First-principles data

## chalcopyrite BeSiN$_2$, -1.6% uniaxial strain parallel to [001]
HSE06@PBE results
computed smallest direct gap: 4.699 eV

## Ag$_2$O$_3$ in #43, +2.4% uniaxial strain parallel to [001]
HSE06@PBE results
computed smallest direct gap: 1.892 eV

## Zn$_3$S$_2$Te in #119
HSE03 results
computed smallest direct gap: 1.867 eV

## Sc$_3$In$_2$AlN$_6$ in #156
r²SCAN results
computed smallest direct gap: 1.885 eV

## In2AlAs3 in I-4m2
HSE06@PBE results
computed smallest direct gap: 0.979 eV

## NbCoSn half-Heusler, (001)-plane biaxial strain: +1.5%, cell clamped out of plane
GW (G0W0 from PBE) results
computed smallest direct gap: 1.507 eV

## WMoS2Se2 in Pm, +2% biaxial strain in the (001) plane
r²SCAN+D3(BJ) results
computed smallest direct gap: 1.231 eV
lab value: WMoS2Se2 (alloy, P63/mmc): optical gap 1.74 eV (nanostructure, UV-Vis absorbance)

## MgLiN in #216
PBEsol results
computed smallest direct gap: 2.450 eV
lab value: MgLiN (alloy, Fm-3m): band gap 3.2 eV (photoacoustic spectroscopy)